Computed values

Q: What does PBE+D3(BJ) give for Br3F3Sc2 (space group R3)?
A: The static εr is 6.7.

Q: What does PET-MAD-S 1.6+D3(BJ) (machine-learned potential) give for MgO6V2 (space group Fm-3m)?
A: The cell volume per atom is 11.0 Å³/atom.
When MgO6V2 (C2/m) is measured, the volume is 11.28 Å³/atom (diffraction).

Q: What does LDA give for Bi2GeSeTe3 (space group Imm2) (remark: doubtful: it includes the strain energy of another functional's geometry)?
A: The E_f is -0.07 eV per atom.

Q: What does PBE give for BiFe3Ga (space group R-3m) (biaxial ε∥ = +1.6%, (0001) plane)?
A: The lattice strain perpendicular to the (0001) planes is -0.921 %.